Relaxed structures from a DFT study of interstitial Mn in RuSi (P213)

They can include metastable forms and reference structures, such as a clean host or a free molecule. Learned potentials proposed many of the starting structures, and made any amorphous part.

A periodic cell (MnRu36Si36, charge +3, net moment 2 μB), relaxed in HSE06 with forces of up to 0.15 eV/Å left:
73
Lattice="0 -4.7051 -9.4102 -9.4102 0 4.7051 -4.7051 9.4102 0" pbc="T T T"
Ru -5.22 2.913 -7.644
Si -2.766 -2.704 -7.464
Si -5.133 -4.278 -6.623
Si -5.098 0.41 -6.613
Si -5.075 5.139 -6.612
Ru -2.907 -0.555 -6.468
Ru -7.615 -0.545 -6.496
Ru -7.618 4.153 -6.473
Ru -6.476 -2.895 -5.274
Ru -1.781 -2.915 -5.284
Ru -11.139 1.781 -5.277
Ru -6.468 1.806 -5.298
Si -8.97 -1.887 -5.087
Si -4.284 -1.93 -5.121
Si -8.97 2.781 -5.097
Si -4.274 2.777 -5.137
Si -11.293 -0.438 -4.319
Si -6.622 -0.385 -4.307
Si -1.96 -0.408 -4.332
Si -11.323 4.34 -4.279
Si -6.639 4.319 -4.294
Ru -8.804 0.593 -4.139
Ru -4.127 0.591 -4.128
Ru -8.844 5.288 -4.148
Ru -4.132 5.327 -4.148
Ru -8.748 -4.025 -4.039
Ru -5.263 2.948 -2.953
Ru -5.272 7.679 -2.983
Ru -5.243 -1.76 -2.933
Ru -9.956 -1.747 -2.901
Ru -9.973 2.933 -2.927
Si -7.448 1.974 -2.78
Si -2.798 2.018 -2.795
Si -7.478 6.656 -2.793
Si -7.405 -2.69 -2.732
Si -12.155 1.941 -2.722
Si -9.795 0.447 -1.953
Si -5.123 0.446 -1.957
Si -5.123 5.103 -1.983
Si -9.81 5.137 -1.948
Ru -7.581 -0.521 -1.793
Ru -2.929 -0.537 -1.778
Ru -12.304 4.156 -1.769
Ru -7.607 4.174 -1.81
Ru -2.907 4.167 -1.809
Mn -5.326 8.74 -0.752
Ru -11.174 1.803 -0.564
Ru -6.453 1.84 -0.594
Ru -1.791 1.822 -0.567
Ru -11.167 6.519 -0.568
Ru -6.435 6.475 -0.593
Si -8.985 -1.906 -0.463
Si -8.987 2.826 -0.462
Si -4.273 2.812 -0.404
Si -3.994 7.133 -0.404
Si -9.002 7.496 -0.423
Si -6.59 -0.367 0.382
Si -11.349 4.344 0.393
Si -6.625 4.282 0.402
Ru -8.759 0.643 0.48
Ru -8.788 5.318 0.538
Ru -4.187 0.624 0.592
Ru -4.069 5.176 0.615
Si -6.879 9.042 0.673
Ru -9.962 3.004 1.747
Ru -5.265 2.935 1.805
Ru -9.978 7.65 1.788
Si -7.431 1.981 1.927
Si -12.135 6.67 1.905
Si -7.446 6.654 1.944
Si -9.932 0.75 2.378
Si -9.776 5.167 2.735
Ru -12.37 8.863 2.927

A periodic cell (MnRu36Si36, charge +2, net moment 5 μB), relaxed in HSE06:
73
Lattice="0 -4.7051 -9.4102 -9.4102 0 4.7051 -4.7051 9.4102 0" pbc="T T T"
Ru -5.251 2.94 -7.673
Si -2.802 -2.76 -7.485
Si -5.047 -4.367 -6.713
Si -5.112 0.405 -6.688
Si -5.151 5.105 -6.696
Ru -7.578 -0.578 -6.452
Ru -2.926 -0.56 -6.483
Ru -7.588 4.148 -6.522
Ru -6.345 -3.062 -5.412
Si -9.403 -1.862 -5.387
Ru -6.431 1.896 -5.351
Ru -1.771 -2.915 -5.304
Ru -11.164 1.777 -5.271
Si -4.271 -1.974 -5.13
Si -8.984 2.807 -5.116
Si -4.264 2.795 -5.101
Si -11.39 -0.371 -4.279
Si -1.921 -0.42 -4.307
Si -11.331 4.269 -4.337
Si -6.609 4.311 -4.316
Ru -8.828 -4.1 -4.189
Si -6.369 -0.001 -4.201
Mn -7.697 -1.702 -4.07
Ru -8.797 0.634 -4.114
Ru -4.103 0.57 -4.146
Ru -8.79 5.244 -4.142
Ru -4.132 5.272 -4.138
Ru -10.039 -1.763 -2.965
Ru -5.301 -1.837 -2.924
Ru -9.985 2.933 -2.915
Ru -5.275 2.911 -2.918
Ru -5.285 7.606 -2.922
Si -12.165 1.933 -2.776
Si -2.794 1.954 -2.792
Si -7.467 6.624 -2.773
Si -7.49 1.99 -2.729
Si -7.538 -3.032 -2.372
Si -9.825 0.412 -1.937
Si -5.099 0.367 -1.898
Si -9.775 5.111 -1.939
Si -5.107 5.105 -1.945
Ru -2.935 -0.612 -1.807
Ru -12.32 4.112 -1.783
Ru -7.606 4.135 -1.771
Ru -2.911 4.138 -1.782
Ru -7.643 -0.609 -1.722
Ru -1.896 1.707 -0.622
Ru -11.19 1.782 -0.575
Ru -6.494 1.757 -0.575
Ru -6.478 6.476 -0.578
Ru -11.12 6.431 -0.458
Si -9.03 -1.925 -0.364
Si -4.309 2.749 -0.442
Si -8.989 2.754 -0.424
Si -8.953 7.433 -0.403
Si -4.286 7.469 -0.438
Si -6.643 -0.425 0.447
Si -11.362 4.263 0.435
Si -6.617 4.286 0.408
Si -6.658 8.952 0.377
Ru -4.141 0.535 0.538
Ru -8.844 0.571 0.58
Ru -8.791 5.249 0.591
Ru -4.129 5.286 0.555
Ru -5.243 2.911 1.739
Ru -9.981 2.909 1.755
Ru -9.945 7.589 1.79
Si -7.431 1.927 1.918
Si -7.437 6.663 1.892
Si -12.159 6.619 1.956
Si -9.817 0.366 2.761
Si -9.775 5.151 2.755
Ru -12.319 8.8 2.891

A periodic cell (MnRu36Si36, charge +1, net moment 2 μB), relaxed in HSE06:
73
Lattice="0 -4.7051 -9.4102 -9.4102 0 4.7051 -4.7051 9.4102 0" pbc="T T T"
Ru -5.287 2.908 -7.636
Si -2.771 -2.743 -7.483
Si -5.085 -4.292 -6.676
Si -5.103 0.424 -6.666
Si -5.143 5.088 -6.658
Ru -7.603 -0.565 -6.498
Ru -2.914 -0.549 -6.5
Ru -7.607 4.151 -6.482
Ru -6.461 -2.929 -5.372
Ru -1.759 -2.906 -5.312
Ru -11.186 1.767 -5.304
Ru -6.479 1.785 -5.282
Si -8.985 -1.958 -5.151
Si -4.293 -1.92 -5.147
Si -4.313 2.737 -5.094
Si -8.97 2.761 -5.128
Si -11.427 4.031 -4.543
Si -11.355 -0.406 -4.326
Si -6.635 -0.39 -4.322
Si -1.936 -0.403 -4.318
Si -6.584 4.302 -4.309
Ru -8.853 -4.174 -4.187
Ru -8.832 0.588 -4.155
Ru -4.11 0.581 -4.142
Ru -8.748 5.29 -4.141
Ru -4.156 5.271 -4.129
Mn -10.951 5.488 -3.094
Ru -10.002 -1.764 -2.946
Ru -5.272 -1.703 -2.946
Ru -9.943 2.928 -2.918
Ru -5.256 2.902 -2.916
Ru -5.295 7.63 -2.94
Si -12.183 1.94 -2.762
Si -7.45 1.934 -2.767
Si -2.743 1.952 -2.784
Si -7.452 6.673 -2.777
Si -7.764 -2.531 -2.694
Si -9.846 0.457 -1.971
Si -5.089 0.453 -1.941
Si -5.098 5.113 -1.937
Ru -2.921 -0.558 -1.792
Ru -7.661 -0.479 -1.768
Ru -2.907 4.141 -1.801
Ru -12.404 4.084 -1.733
Ru -7.525 4.104 -1.744
Si -9.563 5.035 -1.622
Ru -11.189 1.791 -0.576
Ru -6.464 1.774 -0.56
Ru -1.771 1.796 -0.596
Ru -6.481 6.498 -0.583
Ru -11.222 6.529 -0.542
Si -8.996 -1.913 -0.38
Si -8.973 2.725 -0.42
Si -4.276 2.765 -0.424
Si -9.004 7.501 -0.413
Si -4.329 7.481 -0.441
Si -6.647 -0.408 0.413
Si -11.376 4.293 0.422
Si -6.595 4.324 0.434
Si -6.62 9.01 0.386
Ru -4.118 5.292 0.541
Ru -8.853 0.581 0.564
Ru -4.103 0.577 0.563
Ru -8.81 5.285 0.598
Ru -9.963 2.936 1.763
Ru -5.252 2.934 1.758
Ru -9.954 7.633 1.772
Si -7.456 1.968 1.881
Si -12.152 6.63 1.884
Si -7.457 6.675 1.945
Si -9.836 0.408 2.748
Si -9.799 5.104 2.765
Ru -12.349 8.809 2.818

A periodic cell (MnRu36Si36, net moment 5 μB), relaxed in HSE06 with forces of up to 0.16 eV/Å left:
73
Lattice="0 -4.7051 -9.4102 -9.4102 0 4.7051 -4.7051 9.4102 0" pbc="T T T"
Ru -5.272 2.903 -7.645
Si -2.766 -2.743 -7.48
Si -5.046 -4.267 -6.687
Si -5.102 0.416 -6.666
Si -5.122 5.09 -6.656
Ru -7.6 -0.554 -6.508
Ru -2.926 -0.558 -6.485
Ru -7.591 4.14 -6.514
Ru -6.469 -2.943 -5.385
Ru -1.762 -2.912 -5.313
Ru -11.174 1.746 -5.324
Ru -6.479 1.782 -5.289
Si -8.985 -1.957 -5.161
Si -4.288 -1.953 -5.098
Si -4.328 2.712 -5.067
Si -8.929 2.753 -5.114
Si -11.197 4.017 -4.708
Si -11.352 -0.413 -4.327
Si -6.624 -0.388 -4.333
Si -1.943 -0.412 -4.31
Si -6.588 4.296 -4.316
Ru -8.804 -4.152 -4.154
Ru -8.823 0.578 -4.172
Ru -4.124 0.566 -4.127
Ru -8.733 5.236 -4.144
Ru -4.172 5.263 -4.115
Mn -11.126 5.404 -3.103
Ru -10.003 -1.753 -2.941
Ru -5.292 -1.698 -2.903
Ru -9.955 2.889 -2.906
Ru -5.274 2.897 -2.907
Ru -5.306 7.626 -2.946
Si -2.746 1.941 -2.771
Si -7.47 6.678 -2.781
Si -7.732 -2.384 -2.747
Si -12.184 1.945 -2.748
Si -7.47 1.936 -2.749
Si -9.87 0.477 -1.974
Si -5.097 0.448 -1.925
Si -5.109 5.106 -1.931
Ru -2.905 -0.556 -1.783
Ru -2.919 4.126 -1.798
Ru -7.693 -0.415 -1.744
Ru -12.426 4.041 -1.669
Ru -7.535 4.099 -1.733
Si -9.523 5.156 -1.71
Ru -1.76 1.793 -0.58
Ru -6.473 6.495 -0.584
Ru -11.2 1.773 -0.547
Ru -6.461 1.785 -0.539
Ru -11.263 6.531 -0.546
Si -8.996 -1.921 -0.38
Si -9 2.754 -0.414
Si -4.276 2.768 -0.415
Si -9.023 7.513 -0.421
Si -4.309 7.48 -0.432
Si -6.66 -0.397 0.423
Si -11.377 4.298 0.429
Si -6.599 4.317 0.43
Si -6.617 9.003 0.395
Ru -4.105 5.288 0.545
Ru -8.859 0.601 0.587
Ru -4.099 0.58 0.556
Ru -8.818 5.295 0.569
Ru -9.97 2.944 1.772
Ru -5.247 2.937 1.763
Ru -9.955 7.64 1.766
Si -7.456 1.966 1.892
Si -12.161 6.62 1.874
Si -7.451 6.668 1.925
Si -9.844 0.402 2.751
Si -9.784 5.111 2.75
Ru -12.367 8.789 2.805

A periodic cell (MnRu36Si36, charge -1, net moment 4 μB), relaxed in HSE06:
73
Lattice="0 -4.7051 -9.4102 -9.4102 0 4.7051 -4.7051 9.4102 0" pbc="T T T"
Ru -5.277 2.897 -7.639
Si -2.774 -2.741 -7.475
Si -5.1 0.421 -6.661
Si -5.123 5.091 -6.665
Si -5.076 -4.288 -6.649
Ru -2.93 -0.56 -6.477
Ru -7.603 -0.533 -6.516
Ru -7.597 4.137 -6.515
Ru -6.51 -2.909 -5.412
Ru -1.75 -2.919 -5.321
Ru -11.177 1.76 -5.307
Ru -6.471 1.785 -5.278
Si -8.974 -1.954 -5.158
Si -4.305 -1.956 -5.103
Si -4.306 2.735 -5.088
Si -8.959 2.783 -5.102
Si -11.419 4.013 -4.557
Si -11.347 -0.411 -4.331
Si -6.627 -0.406 -4.329
Si -1.94 -0.409 -4.305
Si -6.572 4.289 -4.333
Ru -8.872 -4.178 -4.198
Ru -8.821 0.585 -4.164
Ru -8.702 5.249 -4.153
Ru -4.107 0.587 -4.123
Ru -4.158 5.261 -4.129
Mn -10.983 5.505 -3.151
Ru -10.001 -1.758 -2.943
Ru -5.257 -1.656 -2.897
Ru -9.942 2.882 -2.9
Ru -5.261 2.904 -2.91
Ru -5.304 7.611 -2.943
Si -12.18 1.939 -2.756
Si -7.457 1.933 -2.753
Si -2.737 1.956 -2.781
Si -7.48 6.675 -2.767
Si -7.749 -2.486 -2.722
Si -9.86 0.458 -1.973
Si -5.07 0.471 -1.919
Si -5.107 5.113 -1.94
Ru -7.686 -0.458 -1.757
Ru -2.885 -0.544 -1.776
Ru -2.91 4.144 -1.803
Ru -12.399 4.07 -1.724
Ru -7.518 4.102 -1.727
Si -9.567 5.038 -1.679
Ru -11.194 1.78 -0.561
Ru -1.768 1.815 -0.59
Ru -6.476 6.496 -0.58
Ru -6.466 1.774 -0.543
Ru -11.24 6.531 -0.538
Si -8.994 -1.923 -0.383
Si -8.982 2.731 -0.423
Si -4.276 2.774 -0.414
Si -9.024 7.509 -0.433
Si -4.325 7.473 -0.441
Si -6.658 -0.408 0.418
Si -11.364 4.3 0.409
Si -6.603 4.327 0.443
Si -6.615 9.021 0.402
Ru -4.108 5.284 0.545
Ru -8.866 0.583 0.579
Ru -4.104 0.583 0.564
Ru -8.821 5.297 0.571
Ru -9.966 2.947 1.762
Ru -5.254 2.937 1.761
Ru -9.955 7.638 1.767
Si -7.47 1.98 1.869
Si -12.15 6.619 1.877
Si -7.451 6.662 1.936
Si -9.794 5.121 2.748
Si -9.843 0.386 2.764
Ru -12.355 8.78 2.81

A periodic cell (MnRu36Si36, charge +4, net moment 3 μB), relaxed in HSE06 with forces of up to 0.20 eV/Å left:
73
Lattice="0 -4.7051 -9.4102 -9.4102 0 4.7051 -4.7051 9.4102 0" pbc="T T T"
Ru -5.249 2.954 -7.672
Si -2.804 -2.769 -7.485
Si -5.064 -4.348 -6.698
Si -5.098 0.43 -6.707
Si -5.141 5.101 -6.658
Ru -2.919 -0.564 -6.491
Ru -7.593 4.155 -6.516
Ru -7.598 -0.588 -6.44
Ru -6.375 -3.028 -5.378
Ru -6.436 1.886 -5.354
Ru -1.775 -2.906 -5.303
Ru -11.166 1.779 -5.259
Si -4.258 -1.974 -5.129
Si -8.986 2.809 -5.126
Si -4.264 2.79 -5.103
Si -11.391 -0.384 -4.281
Si -1.919 -0.425 -4.304
Si -6.326 -0.064 -4.305
Si -11.322 4.263 -4.331
Si -6.618 4.312 -4.305
Ru -8.821 -4.075 -4.166
Ru -4.095 0.57 -4.157
Ru -8.797 0.625 -4.125
Ru -8.804 5.255 -4.137
Ru -4.129 5.273 -4.135
Mn -7.76 -1.655 -4.009
Ru -10.024 -1.778 -2.966
Ru -5.317 -1.812 -2.925
Ru -9.976 2.925 -2.911
Ru -5.271 2.914 -2.923
Ru -5.281 7.601 -2.916
Si -12.16 1.922 -2.778
Si -2.793 1.95 -2.788
Si -7.469 6.624 -2.765
Si -7.477 1.981 -2.747
Si -7.482 -3.064 -2.393
Si -9.829 0.425 -1.928
Si -5.102 0.396 -1.916
Si -9.762 5.101 -1.921
Si -5.109 5.108 -1.944
Ru -2.939 -0.607 -1.813
Ru -12.312 4.101 -1.783
Ru -7.601 4.135 -1.77
Ru -2.913 4.132 -1.782
Ru -7.644 -0.619 -1.721
Ru -1.884 1.709 -0.616
Ru -11.19 1.778 -0.576
Ru -6.503 1.754 -0.577
Ru -6.485 6.481 -0.572
Ru -11.114 6.434 -0.46
Si -9.019 -1.927 -0.358
Si -8.986 2.75 -0.437
Si -4.314 2.753 -0.436
Si -8.95 7.446 -0.394
Si -4.29 7.473 -0.445
Si -11.362 4.263 0.433
Si -6.616 4.289 0.408
Si -6.668 8.95 0.378
Si -6.634 -0.427 0.452
Ru -4.146 0.542 0.544
Ru -4.133 5.29 0.549
Ru -8.843 0.568 0.575
Ru -8.796 5.249 0.601
Ru -9.984 2.902 1.74
Ru -5.255 2.92 1.75
Ru -9.948 7.595 1.797
Si -7.426 1.916 1.907
Si -7.444 6.671 1.893
Si -12.163 6.626 1.964
Si -9.833 0.358 2.748
Si -9.812 5.144 2.746
Ru -12.319 8.819 2.905
Si -9.367 2.794 3.978

A periodic cell (MnRu36Si36, charge +4, net moment 1 μB), relaxed in HSE06 with forces of up to 0.23 eV/Å left:
73
Lattice="0 -4.7051 -9.4102 -9.4102 0 4.7051 -4.7051 9.4102 0" pbc="T T T"
Ru -5.26 2.938 -7.662
Si -2.801 -2.771 -7.484
Si -5.078 -4.337 -6.699
Si -5.101 0.438 -6.715
Si -5.152 5.087 -6.648
Ru -2.92 -0.564 -6.492
Ru -7.578 -0.548 -6.488
Ru -7.607 4.157 -6.51
Ru -6.402 -3.008 -5.369
Si -9.275 -1.932 -5.398
Ru -1.779 -2.91 -5.294
Ru -11.161 1.774 -5.263
Ru -6.437 1.894 -5.334
Si -4.262 -1.971 -5.141
Si -8.983 2.81 -5.124
Si -4.264 2.79 -5.094
Si -6.342 -0.105 -4.384
Si -11.374 -0.407 -4.292
Si -1.923 -0.427 -4.306
Si -11.324 4.268 -4.323
Si -6.625 4.314 -4.296
Ru -8.84 -4.115 -4.156
Ru -4.104 0.569 -4.155
Ru -8.811 0.62 -4.132
Ru -8.817 5.266 -4.134
Ru -4.131 5.273 -4.136
Mn -7.733 -1.645 -3.963
Ru -10.02 -1.788 -2.936
Ru -5.336 -1.805 -2.924
Ru -9.976 2.928 -2.914
Ru -5.266 2.916 -2.916
Ru -5.281 7.609 -2.917
Si -12.157 1.917 -2.777
Si -2.784 1.947 -2.779
Si -7.47 1.974 -2.758
Si -7.47 6.628 -2.765
Si -12.221 6.326 -2.406
Si -9.834 0.427 -1.927
Si -5.101 0.405 -1.93
Si -9.765 5.105 -1.919
Si -5.107 5.112 -1.945
Ru -2.938 -0.603 -1.806
Ru -12.315 4.089 -1.78
Ru -7.602 4.133 -1.778
Ru -2.909 4.136 -1.79
Ru -7.64 -0.618 -1.727
Ru -1.858 1.731 -0.611
Ru -11.187 1.776 -0.571
Ru -6.505 1.753 -0.582
Ru -6.481 6.479 -0.576
Ru -11.125 6.434 -0.473
Si -9.018 -1.931 -0.362
Si -8.985 2.756 -0.429
Si -4.311 2.756 -0.444
Si -8.956 7.451 -0.404
Si -4.291 7.479 -0.434
Si -11.361 4.258 0.437
Si -6.62 4.287 0.407
Si -6.657 8.964 0.383
Si -6.63 -0.424 0.453
Ru -4.142 0.55 0.544
Ru -4.125 5.285 0.545
Ru -8.842 0.567 0.575
Ru -8.8 5.26 0.584
Ru -5.25 2.914 1.746
Ru -9.972 2.903 1.756
Ru -9.954 7.601 1.792
Si -7.436 1.926 1.906
Si -7.446 6.664 1.901
Si -12.165 6.625 1.963
Si -9.812 5.14 2.739
Si -9.832 0.364 2.755
Ru -12.32 8.814 2.906

A periodic cell (MnRu36Si36, charge +3, net moment 2 μB), relaxed in HSE06 with forces of up to 0.22 eV/Å left:
73
Lattice="0 -4.7051 -9.4102 -9.4102 0 4.7051 -4.7051 9.4102 0" pbc="T T T"
Ru -5.275 2.926 -7.644
Si -2.771 -2.748 -7.48
Si -5.074 -4.274 -6.704
Si -5.103 0.423 -6.666
Si -5.135 5.099 -6.65
Ru -7.592 -0.587 -6.492
Ru -2.908 -0.545 -6.506
Ru -7.609 4.155 -6.483
Ru -6.456 -2.956 -5.328
Ru -1.771 -2.902 -5.305
Ru -11.183 1.737 -5.317
Ru -6.485 1.784 -5.292
Si -9.012 -1.927 -5.157
Si -4.257 -1.905 -5.145
Si -8.947 2.733 -5.146
Si -4.325 2.727 -5.084
Si -11.273 3.982 -4.668
Si -11.365 -0.422 -4.321
Si -6.62 -0.372 -4.322
Si -1.933 -0.399 -4.312
Si -6.599 4.302 -4.303
Ru -8.764 -4.134 -4.157
Ru -8.828 0.576 -4.153
Ru -4.122 0.563 -4.144
Ru -8.78 5.295 -4.129
Ru -4.156 5.275 -4.13
Mn -11.081 5.412 -3.099
Ru -10.003 -1.761 -2.935
Ru -5.294 -1.739 -2.936
Ru -9.956 2.932 -2.934
Ru -5.268 2.903 -2.915
Ru -5.297 7.63 -2.935
Si -7.458 1.936 -2.758
Si -2.754 1.942 -2.772
Si -7.443 6.671 -2.778
Si -7.747 -2.416 -2.75
Si -12.185 1.936 -2.75
Si -9.851 0.466 -1.962
Si -5.102 0.449 -1.935
Si -5.104 5.111 -1.937
Ru -2.931 -0.561 -1.798
Ru -7.54 4.106 -1.751
Ru -2.915 4.127 -1.797
Ru -7.663 -0.45 -1.744
Ru -12.411 4.066 -1.7
Si -9.525 5.146 -1.673
Ru -11.19 1.787 -0.567
Ru -1.758 1.778 -0.578
Ru -11.214 6.526 -0.578
Ru -6.488 6.495 -0.577
Ru -6.47 1.787 -0.546
Si -9.008 -1.907 -0.376
Si -8.983 2.745 -0.411
Si -4.28 2.767 -0.42
Si -8.982 7.505 -0.393
Si -4.327 7.471 -0.442
Si -6.646 -0.398 0.425
Si -11.379 4.29 0.432
Si -6.6 4.309 0.432
Si -6.628 9 0.388
Ru -8.854 0.586 0.57
Ru -4.104 0.58 0.556
Ru -8.815 5.279 0.593
Ru -4.117 5.291 0.551
Ru -9.974 2.933 1.771
Ru -5.244 2.926 1.779
Ru -9.96 7.628 1.769
Si -7.46 1.952 1.897
Si -12.161 6.621 1.883
Si -7.45 6.676 1.931
Si -9.851 0.407 2.741
Si -9.789 5.092 2.76
Ru -12.364 8.806 2.814

A periodic cell (MnRu36Si36, charge +1), relaxed in HSE06:
73
Lattice="0 -4.7051 -9.4102 -9.4102 0 4.7051 -4.7051 9.4102 0" pbc="T T T"
Ru -5.289 2.922 -7.64
Si -2.773 -2.743 -7.48
Si -5.082 -4.281 -6.68
Si -5.099 0.425 -6.663
Si -5.132 5.101 -6.669
Ru -7.593 -0.577 -6.503
Ru -2.914 -0.55 -6.499
Ru -7.611 4.155 -6.479
Ru -6.466 -2.934 -5.342
Ru -1.763 -2.905 -5.307
Ru -11.181 1.762 -5.301
Ru -6.482 1.779 -5.285
Si -9.008 -1.936 -5.16
Si -4.273 -1.923 -5.13
Si -4.318 2.732 -5.093
Si -8.957 2.752 -5.12
Si -11.365 4.028 -4.578
Si -11.359 -0.41 -4.321
Si -6.624 -0.391 -4.326
Si -1.94 -0.403 -4.314
Si -6.591 4.305 -4.307
Ru -8.852 -4.156 -4.213
Ru -8.827 0.569 -4.159
Ru -4.122 0.57 -4.138
Ru -8.764 5.288 -4.126
Ru -4.151 5.278 -4.127
Mn -11.038 5.42 -3.084
Ru -10.002 -1.77 -2.945
Ru -5.285 -1.732 -2.936
Ru -9.917 2.899 -2.907
Ru -5.267 2.902 -2.917
Ru -5.294 7.634 -2.94
Si -12.169 1.945 -2.755
Si -7.462 1.936 -2.76
Si -2.756 1.958 -2.788
Si -7.449 6.676 -2.776
Si -7.74 -2.505 -2.74
Si -9.844 0.458 -1.971
Si -5.1 0.442 -1.941
Si -5.102 5.112 -1.939
Ru -2.926 -0.56 -1.793
Ru -7.662 -0.483 -1.763
Ru -2.914 4.142 -1.797
Ru -12.397 4.084 -1.72
Ru -7.527 4.109 -1.742
Si -9.547 5.095 -1.678
Ru -11.19 1.781 -0.569
Ru -6.465 1.772 -0.556
Ru -1.781 1.798 -0.598
Ru -11.21 6.541 -0.551
Ru -6.481 6.497 -0.58
Si -8.997 -1.917 -0.381
Si -8.986 2.738 -0.424
Si -4.279 2.764 -0.425
Si -8.992 7.505 -0.399
Si -4.329 7.485 -0.438
Si -6.647 -0.41 0.412
Si -11.375 4.304 0.42
Si -6.598 4.316 0.433
Si -6.62 9.017 0.385
Ru -8.85 0.586 0.569
Ru -4.103 0.578 0.562
Ru -8.812 5.285 0.589
Ru -4.114 5.299 0.554
Ru -9.974 2.941 1.761
Ru -5.245 2.931 1.767
Ru -9.953 7.633 1.775
Si -7.453 1.954 1.893
Si -12.146 6.628 1.883
Si -7.456 6.677 1.941
Si -9.834 0.411 2.751
Si -9.79 5.105 2.764
Ru -12.35 8.803 2.82

A periodic cell (MnRu36Si36, charge +1, net moment 4 μB), relaxed in HSE06 with forces of up to 0.29 eV/Å left:
73
Lattice="0 -4.7051 -9.4102 -9.4102 0 4.7051 -4.7051 9.4102 0" pbc="T T T"
Ru -5.29 2.91 -7.643
Si -2.78 -2.744 -7.479
Si -5.079 -4.289 -6.676
Si -5.102 0.423 -6.664
Si -5.136 5.093 -6.66
Ru -7.599 -0.568 -6.505
Ru -2.92 -0.549 -6.496
Ru -7.611 4.15 -6.483
Ru -6.457 -2.931 -5.365
Ru -1.757 -2.902 -5.317
Ru -11.176 1.762 -5.309
Ru -6.488 1.783 -5.286
Si -9.003 -1.944 -5.165
Si -4.28 -1.928 -5.127
Si -4.327 2.722 -5.087
Si -8.962 2.767 -5.103
Si -11.365 4.012 -4.583
Si -11.362 -0.404 -4.327
Si -6.63 -0.382 -4.339
Si -1.939 -0.407 -4.311
Si -6.586 4.309 -4.31
Ru -8.849 -4.151 -4.18
Ru -8.829 0.577 -4.16
Ru -4.119 0.572 -4.137
Ru -8.745 5.298 -4.132
Ru -4.151 5.279 -4.131
Mn -11.029 5.448 -3.06
Ru -5.301 -1.706 -2.952
Ru -10.019 -1.754 -2.946
Ru -9.935 2.892 -2.886
Ru -5.256 2.901 -2.92
Ru -5.294 7.631 -2.934
Si -7.789 -2.437 -2.77
Si -12.179 1.937 -2.75
Si -7.453 1.934 -2.763
Si -2.748 1.95 -2.782
Si -7.45 6.683 -2.779
Si -9.855 0.461 -1.962
Si -5.094 0.446 -1.94
Si -5.095 5.116 -1.94
Ru -2.922 -0.557 -1.79
Ru -7.669 -0.463 -1.755
Ru -2.908 4.139 -1.801
Ru -12.429 4.045 -1.704
Ru -7.493 4.099 -1.739
Si -9.49 5.058 -1.658
Ru -11.192 1.777 -0.551
Ru -6.456 1.775 -0.553
Ru -1.776 1.799 -0.592
Ru -11.213 6.504 -0.594
Ru -6.482 6.499 -0.584
Si -9.003 -1.909 -0.377
Si -8.974 2.731 -0.415
Si -4.273 2.763 -0.423
Si -9.005 7.501 -0.416
Si -4.325 7.483 -0.435
Si -6.644 -0.402 0.417
Si -11.375 4.288 0.412
Si -6.589 4.321 0.439
Si -6.622 9.011 0.389
Ru -4.112 5.293 0.545
Ru -8.851 0.586 0.573
Ru -4.105 0.573 0.564
Ru -8.807 5.281 0.585
Ru -9.967 2.942 1.766
Ru -5.246 2.934 1.762
Ru -9.96 7.623 1.761
Si -7.45 1.961 1.89
Si -12.152 6.623 1.882
Si -7.459 6.68 1.935
Si -9.838 0.41 2.75
Si -9.791 5.105 2.76
Ru -12.348 8.805 2.82

A periodic cell (MnRu36Si36, charge +1, net moment 4 μB), relaxed in HSE06:
73
Lattice="0 -4.7051 -9.4102 -9.4102 0 4.7051 -4.7051 9.4102 0" pbc="T T T"
Ru -5.275 2.911 -7.638
Si -2.767 -2.741 -7.482
Si -5.049 -4.264 -6.701
Si -5.099 0.423 -6.672
Si -5.122 5.096 -6.653
Ru -7.6 -0.572 -6.503
Ru -2.917 -0.549 -6.495
Ru -7.597 4.143 -6.494
Ru -6.441 -2.94 -5.366
Ru -1.763 -2.905 -5.311
Ru -11.171 1.743 -5.32
Ru -6.482 1.777 -5.292
Si -8.99 -1.959 -5.156
Si -4.274 -1.922 -5.12
Si -8.926 2.744 -5.109
Si -4.331 2.714 -5.068
Si -11.186 4.003 -4.705
Si -11.355 -0.416 -4.326
Si -6.622 -0.392 -4.337
Si -1.941 -0.411 -4.31
Si -6.597 4.311 -4.309
Ru -8.798 -4.151 -4.161
Ru -8.819 0.572 -4.162
Ru -8.766 5.287 -4.152
Ru -4.124 0.563 -4.13
Ru -4.168 5.272 -4.115
Mn -11.142 5.395 -3.113
Ru -10.002 -1.757 -2.94
Ru -5.289 -1.729 -2.934
Ru -9.946 2.889 -2.902
Ru -5.274 2.903 -2.912
Ru -5.303 7.633 -2.935
Si -7.465 1.94 -2.756
Si -2.749 1.942 -2.773
Si -7.462 6.674 -2.772
Si -7.747 -2.412 -2.719
Si -12.183 1.949 -2.749
Si -9.861 0.472 -1.968
Si -5.1 0.445 -1.933
Si -5.103 5.112 -1.929
Ru -2.925 -0.562 -1.783
Ru -2.913 4.131 -1.798
Ru -7.673 -0.432 -1.743
Ru -12.422 4.045 -1.666
Ru -7.538 4.111 -1.748
Si -9.556 5.119 -1.702
Ru -1.767 1.786 -0.582
Ru -11.25 6.53 -0.555
Ru -6.478 6.496 -0.578
Ru -11.199 1.773 -0.545
Ru -6.465 1.789 -0.546
Si -9 -1.912 -0.372
Si -8.997 2.749 -0.418
Si -4.277 2.771 -0.422
Si -9.023 7.504 -0.416
Si -4.312 7.486 -0.43
Si -6.647 -0.395 0.422
Si -11.376 4.297 0.439
Si -6.605 4.315 0.425
Si -6.62 9.004 0.395
Ru -4.106 5.295 0.543
Ru -8.853 0.594 0.579
Ru -4.101 0.582 0.555
Ru -8.822 5.287 0.574
Ru -9.97 2.937 1.773
Ru -5.245 2.938 1.759
Ru -9.957 7.637 1.766
Si -7.452 1.966 1.887
Si -12.16 6.626 1.878
Si -7.453 6.671 1.925
Si -9.842 0.41 2.75
Si -9.788 5.102 2.752
Ru -12.363 8.803 2.812
